DFT results

La2Sc4P2S in Cm / MACE-MPA-0 (machine-learned potential) / K0 56 GPa
HfTi2S4Se2 in P-3m1 / r2SCAN+D3(BJ) / formation enthalpy -1.59 eV/atom
InAl3As4 in P2/c / GGA-PBEsol / formation enthalpy -0.17 eV/atom
Pb3ZnSSe3 in Cm / LDA / harmonic mean of the directional hole effective masses 0.420 m₀
Ge6Si3C in R3m / r²SCAN / unit-cell parameter a 3.827 Å / c-axis lattice parameter 46.88 Å / mass per unit volume 4.459 g/cm³ / avg. NN distance rNN 2.282 Å / d_min(C–first shell) 1.989 Å / maximum distance from C to its first-shell neighbors 1.989 Å
Ta2NbGe3C6 in P3m1 / GGA-PBEsol / lowest optical phonon frequency at Γ (imaginary shown as negative) 36.91 1/cm
ordered Sc0.25Ga0.5Al0.25N in I-4 / HSE06 / theoretical electronic band gap 4.29 eV
Cr3Pd in Pm-3n, at the lattice parameters of V3Pd / r2SCAN+SOC / largest on-site spin moment 1.238 μB / maximum absolute site-resolved orbital moment m_orb 0.019 μB
Mn2Fe3Zn3 in Pmmm / MACE-MPA-0 (machine-learned potential) / lowest optical phonon frequency at Γ (imaginary shown as negative) 112.1 1/cm
Ag8InSn2 in C2/m / HSE06 / theoretical electronic band gap 0.00 eV
SrScS2 in R-3m / MVS / average DOS within approximately ±0.4 eV of the Fermi level 0.423 states/eV per atom
ordered Hf0.5Ti0.5MoO5 in P-1, +2.4% [001] uniaxial strain, lateral dimensions fixed / HSE06 / electron effective mass 0.96 m₀
GaBN2 in P-6m2 / r2SCAN+D3(BJ) / electron effective mass 0.63 m₀
ordered RbCuS0.5Te0.5 in Amm2 / HSE06 / electron effective mass 0.39 m₀
RhPt4Ag3 in P3m1 / LDA / magnetic moment per atom 0.00 μB/atom
Ni3Sb2 in Ibam, +2% (001) biaxial strain, out-of-plane dimension fixed / HISS / average DOS within approximately ±0.2 eV of the Fermi level 0.304 states/eV per atom / strain energy 10.33 meV per atom / mean biaxial stress (tension positive) 5.105 GPa
MnO in R-3m / HSE06 / theoretical electronic band gap 3.09 eV; vs experiment: MnO (Fm-3m): band gap 3.6 eV
ordered BeS0.5Se0.5 in I-42d / HSE06 / formation enthalpy -1.05 eV/atom
Co3CuSn4 in P3m1 / r2SCAN+rVV10 (remark: doubtful) / avg. NN distance rNN 2.531 Å
CaFe5 in P6/mmm / PET-OMat-S (machine-learned potential) / K0 83 GPa
NbPdSi in Pnma, ε_[100] = +1%, uniaxial / r²SCAN / unit-cell parameter a 6.529 Å / lattice parameter b 3.731 Å / c-axis lattice parameter 7.445 Å / mass per unit volume 8.329 g/cm³ / avg. NN distance rNN 2.511 Å / d_min(Si–first shell) 2.417 Å; vs experiment: NbPdSi (Pnma): a = 6.43, b = 3.767, c = 7.444 Å (Guinier powder X-ray diffraction, on the paper's own axes)
K2CuAuI6 in I4/mmm / LDA / formation enthalpy -0.92 eV/atom
Hf2FeCo in P4/mmm / GGA-PBEsol / atomic volume 14.9 Å3/atom
Co3Cu3Sn2 in Pmmm, ε_[010] = -2%, uniaxial / GGA-PBEsol / atomic volume 12.8 Å3/atom